Benchmark for ErFe4Al9Si6 (P42/nmc)

Volume: calculated: r2SCAN 13.86 Å³/atom | expt.: 14.26 Å³/atom (298 K, diffraction)